DFT results

According to rev-vdW-DF2, rhombohedral thallium bismuth diselenide (TlBiSe2) (space group R-3m, #166) has a V/N of 30.5 A^3/atom.
At the non-SCC DFTB (tight binding) level, hexagonal silicon(IV) oxide (SiO2) (space group P6522, #179) (under uniaxial strain of -0.75% in the [0001] direction) shows a V/N of 17.2 A^3/atom. In the lab, unstrained SiO2 (P3221) shows a volume of 12.58 Å³/atom (298 K, diffraction).